First-principles data

crystal  symmetry  theory  remark  result  lab value
Tl$_2$CdSnTe$_4$  I$\bar{4}$2m, #121  r²SCAN+rVV10  -  highest phonon frequency 194 cm-1; highest longitudinal phonon frequency at gamma 194 cm-1; mean phonon frequency 81 cm-1; Debye temperature of the mean phonon frequency 156 K; widest phonon gap 23 cm-1; zero point energy 15.1 meV/atom  -
Na$_2$AuBi  Cmcm, #63  r²SCAN+rVV10  -  highest phonon frequency 205 cm-1; mean phonon frequency 101 cm-1; Debye temperature of the mean phonon frequency 193 K; widest phonon gap 0 cm-1; zero point energy 18.7 meV/atom; isochoric specific heat at 298 K 0.215 J/(g K)  -
Ca$_2$MgRuO$_6$  P2$_1$/c, #14  r2SCAN meta-GGA  may be too low, without LO-TO splitting  highest phonon frequency 745 cm-1  -
Fr$_2$TlF$_3$  Cmcm, #63  r2SCAN meta-GGA  -  highest phonon frequency 354 cm-1; highest longitudinal phonon frequency at gamma 352 cm-1; mean phonon frequency 101 cm-1; Debye temperature of the mean phonon frequency 193 K; widest phonon gap 8 cm-1; zero point energy 18.7 meV/atom  -
Zn$_2$TeSe  P3m1, #156  r²SCAN+rVV10  -  highest phonon frequency 239 cm-1; highest longitudinal phonon frequency at gamma 239 cm-1; mean phonon frequency 140 cm-1; Debye temperature of the mean phonon frequency 268 K; widest phonon gap 0 cm-1; zero point energy 26.0 meV/atom  -
MgO  P6$_3$/mmc, #194  r2SCAN meta-GGA  -  highest phonon frequency 719 cm-1; mean phonon frequency 398 cm-1; Debye temperature of the mean phonon frequency 763 K; widest phonon gap 0 cm-1; zero point energy 74.0 meV/atom; isochoric specific heat at 298 K 0.912 J/(g K)  MgO (cubic, Fm-3m): Debye temperature 950 K (single crystal)
Ag$_3$CrSe$_4$  P$\bar{4}$3m, #215  r²SCAN+rVV10  -  highest phonon frequency 287 cm-1; mean phonon frequency 133 cm-1; Debye temperature of the mean phonon frequency 254 K; widest phonon gap 83 cm-1; zero point energy 24.7 meV/atom; isochoric specific heat at 298 K 0.276 J/(g K)  -
YAg$_2$ScO$_4$  P$\bar{3}$m1, #164  r2SCAN meta-GGA  -  highest phonon frequency 665 cm-1; highest longitudinal phonon frequency at gamma 665 cm-1; mean phonon frequency 290 cm-1; Debye temperature of the mean phonon frequency 555 K; widest phonon gap 0 cm-1; zero point energy 53.8 meV/atom  -
Zn4P6N12Te  I-43m  r2SCAN meta-GGA  -  highest phonon frequency 1161 cm-1; mean phonon frequency 540 cm-1; Debye temperature of the mean phonon frequency 1036 K; widest phonon gap 46 cm-1; zero point energy 100.4 meV/atom; isochoric specific heat at 298 K 0.466 J/(g K)  -
Bi3AsTe3S3  R3m  r²SCAN+rVV10  has imaginary modes; may be too low, without LO-TO splitting  highest phonon frequency 248 cm-1  -
BaYSi4N7  P63mc  r2SCAN meta-GGA  -  highest phonon frequency 1055 cm-1; highest longitudinal phonon frequency at gamma 1055 cm-1; mean phonon frequency 503 cm-1; Debye temperature of the mean phonon frequency 965 K; widest phonon gap 35 cm-1; zero point energy 93.6 meV/atom  -
Ga$_2$S$_3$  Cm, #8  r²SCAN+rVV10  -  highest phonon frequency 438 cm-1; highest longitudinal phonon frequency at gamma 438 cm-1; mean phonon frequency 231 cm-1; Debye temperature of the mean phonon frequency 443 K; widest phonon gap 64 cm-1; zero point energy 43.0 meV/atom  Ga2S3 (γ, F-43m): zone-centre LO phonon 10.8 THz (298 K, infrared reflectivity)
AsSBr  P2$_1$/c, #14  r²SCAN+rVV10  -  highest phonon frequency 385 cm-1; highest longitudinal phonon frequency at gamma 385 cm-1; mean phonon frequency 168 cm-1; Debye temperature of the mean phonon frequency 322 K; widest phonon gap 50 cm-1; zero point energy 31.2 meV/atom  -
Nd(HCO$_2$)$_3$  R3m, #160  r2SCAN meta-GGA  -  highest phonon frequency 3042 cm-1; mean phonon frequency 828 cm-1; Debye temperature of the mean phonon frequency 1589 K; widest phonon gap 1341 cm-1; zero point energy 154.1 meV/atom; isochoric specific heat at 298 K 0.628 J/(g K)  -
CuFeS$_2$  I$\bar{4}$2d, #122  r2SCAN meta-GGA  -  highest phonon frequency 380 cm-1; highest longitudinal phonon frequency at gamma 380 cm-1; mean phonon frequency 214 cm-1; Debye temperature of the mean phonon frequency 410 K; widest phonon gap 64 cm-1; zero point energy 39.7 meV/atom  Debye temperature 319 K (tetragonal chalcopyrite, ceramic, 300 K, from elastic constants, derived from ultrasonic sound velocities)
BaCaPb  Pnma, #62  r2SCAN meta-GGA  -  highest phonon frequency 173 cm-1; mean phonon frequency 91 cm-1; Debye temperature of the mean phonon frequency 174 K; widest phonon gap 41 cm-1; zero point energy 16.9 meV/atom; isochoric specific heat at 298 K 0.191 J/(g K)  -
NbCoB$_2$  Pnma, #62  r2SCAN meta-GGA  -  highest phonon frequency 771 cm-1; mean phonon frequency 406 cm-1; Debye temperature of the mean phonon frequency 778 K; widest phonon gap 103 cm-1; zero point energy 75.4 meV/atom; isochoric specific heat at 298 K 0.414 J/(g K)  -
MgGaCrS$_4$  Imma, #74  r2SCAN meta-GGA  -  highest phonon frequency 423 cm-1; highest longitudinal phonon frequency at gamma 406 cm-1; mean phonon frequency 241 cm-1; Debye temperature of the mean phonon frequency 462 K; widest phonon gap 8 cm-1; zero point energy 44.7 meV/atom  -
MgFeF$_4$  Cmmm, #65  r²SCAN+U  -  highest phonon frequency 601 cm-1; highest longitudinal phonon frequency at gamma 601 cm-1; mean phonon frequency 288 cm-1; Debye temperature of the mean phonon frequency 553 K; widest phonon gap 0 cm-1; zero point energy 53.6 meV/atom  -
Nb$_2$FeNiSn$_2$  I$\bar{4}$2d, #122  r2SCAN meta-GGA  -  highest phonon frequency 323 cm-1; highest longitudinal phonon frequency at gamma 323 cm-1; mean phonon frequency 193 cm-1; Debye temperature of the mean phonon frequency 371 K; widest phonon gap 0 cm-1; zero point energy 35.9 meV/atom  -
pyrochlore Nd$_2$Ru$_2$O$_7$  -  r2SCAN meta-GGA  may be too low, without LO-TO splitting  highest phonon frequency 650 cm-1  -
Zr$_3$Ni$_3$Sb$_4$  I$\bar{4}$3d, #220  r2SCAN meta-GGA  -  highest phonon frequency 273 cm-1; mean phonon frequency 158 cm-1; Debye temperature of the mean phonon frequency 303 K; widest phonon gap 28 cm-1; zero point energy 29.4 meV/atom; isochoric specific heat at 298 K 0.252 J/(g K)  -
Cs$_2$IrF$_6$  P$\bar{3}$m1, #164  r2SCAN meta-GGA  -  highest phonon frequency 592 cm-1; mean phonon frequency 216 cm-1; Debye temperature of the mean phonon frequency 414 K; widest phonon gap 130 cm-1; zero point energy 40.1 meV/atom; isochoric specific heat at 298 K 0.346 J/(g K)  -
CdCN2  R-3m  r2SCAN meta-GGA  -  highest phonon frequency 2221 cm-1; highest longitudinal phonon frequency at gamma 2218 cm-1; mean phonon frequency 521 cm-1; Debye temperature of the mean phonon frequency 999 K; widest phonon gap 655 cm-1; zero point energy 96.9 meV/atom  -